Task: estimate the G0W0@r2SCAN result for Na2BaSnS4 [I-42d, #122].
Answer: minimum direct gap from r²SCAN-based G₀W₀ 3.61 eV and energy difference between the lowest direct and fundamental quasiparticle gaps (G₀W₀, r²SCAN starting point) 0.00 eV
As measured, it has a band gap of 3.27 eV (powder).